Calculated properties

When Al4Cu2AgIr in Cmm2 is calculated with r2SCAN, the mean atomic volume is 13.9 Å^3/atom.
When chalcopyrite AgAlSe2 in I-42d (at 1.5 GPa) is calculated with r2SCAN, the mean atomic volume is 24.0 Å^3/atom. In the lab, AgAlSe2 (I-42d) at ambient pressure shows a volume of 23.83 Å³/atom (diffraction).
We ran PET-OMat-S (machine-learned potential) on Sc2Se2Te in Immm (+1.5% biaxial strain in the (100) plane) and found that its mean atomic volume is 27.8 Å^3/atom.
We ran HSEsol on Zr3Ru4Ge in Im-3m and found that its mean atomic volume is 15.7 Å^3/atom.